DFT results

When KLiCrO4 (#82) is calculated with HSE03, the calculated VBM–CBM gap is 4.30 eV. We ran DFT-r2SCAN on Mn3Al (#123) and found that its mean atomic volume is 11.1 Å3/atom. When Mg2HgS2Te (#44) is calculated with DFT-PBEsol, the mass density is 4.634 g cm⁻³, the mean nearest-neighbor separation is 2.523 Å, the a is 4.255 Å, the unit cell dimension b is 12.62 Å, the lattice parameter c is 5.885 Å and the average nearest-neighbor distance at the 4-coordinate Mg site is 2.544 Å. When MnFe6Co (#123) is calculated with DFT-PBEsol, the formation enthalpy is 0.03 eV per atom. When MgCd2SSe2 (Imm2) is calculated with DFT-r2SCAN, the calculated VBM–CBM gap is 1.72 eV. When orthorhombic perovskite strontium zirconium oxide (#62) (under uniaxial strain of -1.2% in the [100] direction) is calculated with CAM-B3LYP, the calculated VBM–CBM gap is 8.53 eV. When La3Sc3P2As3Sb (#8) is calculated with DFT-HSE06, the formation enthalpy is -1.53 eV per atom. When Ta6AgAu (Pm-3) is calculated with DFT-r2SCAN, the formation enthalpy is 0.10 eV per atom. When manganese(II) selenide (MnSe) (#164) (under biaxial strain of +2% in the (0001) plane) is calculated with LDA (VWN), the largest local spin magnetic moment μ_spin is 3.960 Bohr magnetons. When VFe5Al4 (#123) is calculated with DFT-r2SCAN, the total magnetic moment per atom is 0.23 μB/atom. When SrMoW5S8 (#1) (at a pressure of 10 GPa) is calculated with DFT (LDA), the calculated VBM–CBM gap is 0.00 eV. When CdZn3S4 (#115) is calculated with r2SCAN-L, the calculated VBM–CBM gap is 1.96 eV. When Cd0.25Zn0.75S (alloy, P63mc) is measured, the band gap is 3.2 eV (film, optical absorption). We ran G0W0+BSE on SrCa2Al4O9 (#155) and found that its electron–hole binding energy of the lowest direct excitonic state is 0.800 eV and its 589 nm refractive index with excitonic contributions included is 1.849. We ran DFT-PBEsol on Co3N (P6322) (-1% biaxial strain in the (11-20) plane) (remark: doubtful) and found that its total magnetic moment per atom is 0.61 μB/atom. We ran DFT-PBEsol on CrSn2TaO8 (#71) (remark: without LO-TO splitting) and found that its ω_max(Γ) is 793 cm⁻¹. We ran DFT-PBEsol on Mn3CoPtNi (#99) and found that its mass density is 10.47 g cm⁻³, its mean nearest-neighbor separation is 2.511 Å, its a is 2.927 Å, its lattice parameter c is 8.840 Å and its average nearest-neighbor distance at the 12-coordinate Mn site is 2.654 Å.